{"formula": "Nb₆Cr", "sg": "#12", "case": "[100] axis strained uniaxially by -0.5%", "xc": "r2SCAN meta-GGA", "remark": "without LO-TO splitting", "highest Γ-point phonon frequency [cm⁻¹]": 232}
{"formula": "Ca₂WO₅", "sg": "#5", "xc": "r2SCAN meta-GGA", "remark": "without LO-TO splitting", "highest Γ-point phonon frequency [cm⁻¹]": 835}
{"formula": "L12 AuAg3", "sg": "Pm-3m", "xc": "r2SCAN meta-GGA", "remark": "without LO-TO splitting", "highest Γ-point phonon frequency [cm⁻¹]": 159}
{"formula": "Th2NAsO", "sg": "P3m1", "case": "+1.5% biaxial strain in the (0001) plane", "xc": "r²SCAN+D3(BJ)-ATM", "remark": "without LO-TO splitting", "highest Γ-point phonon frequency [cm⁻¹]": 497}
{"formula": "GaAl₃P₃As", "sg": "#6", "xc": "DFT (PBEsol)", "remark": "without LO-TO splitting", "highest Γ-point phonon frequency [cm⁻¹]": 429}
{"formula": "Hf2N2O", "sg": "I4/mmm", "xc": "PET-OMAD-S (machine-learned potential)", "remark": "without LO-TO splitting", "highest Γ-point phonon frequency [cm⁻¹]": 786}
{"formula": "LaBrClI", "sg": "#6", "case": "shear strain of +3.38% between the [100] and [010] directions", "xc": "r2SCAN meta-GGA", "remark": "without LO-TO splitting", "highest Γ-point phonon frequency [cm⁻¹]": 213}
{"formula": "MnFeAl₂", "sg": "#123", "xc": "HSE06 hybrid DFT", "remark": "doubtful: it relaxed to a cell whose proportions differ from the given one's by over 8%; without LO-TO splitting", "highest Γ-point phonon frequency [cm⁻¹]": 325}
{"formula": "Hg₆ZnS₂Se₅", "sg": "#160", "xc": "r2SCAN meta-GGA", "remark": "without LO-TO splitting", "highest Γ-point phonon frequency [cm⁻¹]": 259}
{"formula": "zinc-blende GaN", "sg": "F-43m", "case": "at 3 GPa", "xc": "r2SCAN meta-GGA", "remark": "without LO-TO splitting", "highest Γ-point phonon frequency [cm⁻¹]": 562, "expt.": "GaN (F-43m) at ambient pressure: highest zone-centre phonon = 552 cm⁻¹"}
{"formula": "ScInW₂N₆", "sg": "#6", "case": "(100)-plane biaxial strain: -3%, cell clamped out of plane", "xc": "r2SCAN meta-GGA", "remark": "without LO-TO splitting", "highest Γ-point phonon frequency [cm⁻¹]": 1015}
{"formula": "TiNH", "sg": "F-43m", "case": "+1.5% shear strain between [001] and [110]", "xc": "DFT-LDA", "remark": "without LO-TO splitting", "highest Γ-point phonon frequency [cm⁻¹]": 1204}
{"formula": "2H-WS₂", "case": "[1-100] axis strained uniaxially by -1.5%", "xc": "r²SCAN+D3(BJ)", "remark": "without LO-TO splitting", "highest Γ-point phonon frequency [cm⁻¹]": 446, "expt.": "WS2 (P63/mmc): highest zone-centre phonon = 438 cm⁻¹ (at 300 K, by infrared reflectance, on a pressed pellet)"}
{"formula": "YAgO₂", "sg": "#194", "case": "pressurized to 12 GPa", "xc": "DFT (PBEsol)", "remark": "without LO-TO splitting", "highest Γ-point phonon frequency [cm⁻¹]": 724}
{"formula": "CsSr₂O₆I", "sg": "#148", "xc": "PBEsol+D3(BJ)", "remark": "without LO-TO splitting", "highest Γ-point phonon frequency [cm⁻¹]": 707}
{"formula": "SnGe₄SiN₈", "sg": "#160", "xc": "PET-OMat-S (machine-learned potential)", "remark": "without LO-TO splitting", "highest Γ-point phonon frequency [cm⁻¹]": 788}
{"formula": "Cd2Sn2SSe2Te", "sg": "Pmm2", "case": "on the lattice of Sn2Pb2SSe2Te", "xc": "PET-MAD-S 1.6 (machine-learned potential)", "remark": "without LO-TO splitting", "highest Γ-point phonon frequency [cm⁻¹]": 213}
{"formula": "AgCuZn₂", "sg": "#123", "xc": "DFT (PBEsol)", "remark": "without LO-TO splitting", "highest Γ-point phonon frequency [cm⁻¹]": 193}
{"formula": "CdZn₃Se₃Te", "sg": "#160", "xc": "DFT (PBEsol)", "remark": "without LO-TO splitting", "highest Γ-point phonon frequency [cm⁻¹]": 232}
{"formula": "CmPt₂", "sg": "#227", "xc": "DFT (PBEsol)", "remark": "without LO-TO splitting", "highest Γ-point phonon frequency [cm⁻¹]": 231}
{"formula": "CuCdZnO₃", "sg": "#164", "xc": "SevenNet-l3i5 (machine-learned potential)", "remark": "without LO-TO splitting", "highest Γ-point phonon frequency [cm⁻¹]": 442}
{"formula": "ScAlN2", "sg": "P4/mmm", "case": "+2.4% biaxial strain in the (001) plane", "xc": "DFT (PBEsol)", "remark": "without LO-TO splitting", "highest Γ-point phonon frequency [cm⁻¹]": 648}
{"formula": "SiP", "sg": "R-3m", "case": "at 3 GPa", "xc": "rev-vdW-DF2", "remark": "without LO-TO splitting", "highest Γ-point phonon frequency [cm⁻¹]": 554, "expt.": "SiP (Cmc21) at ambient pressure: highest zone-centre phonon = 554 cm⁻¹ (polarised Raman)"}
{"formula": "ε-Au₃In", "case": "[001] axis strained uniaxially by -2%", "xc": "DFT (PBEsol)", "remark": "without LO-TO splitting", "highest Γ-point phonon frequency [cm⁻¹]": 157}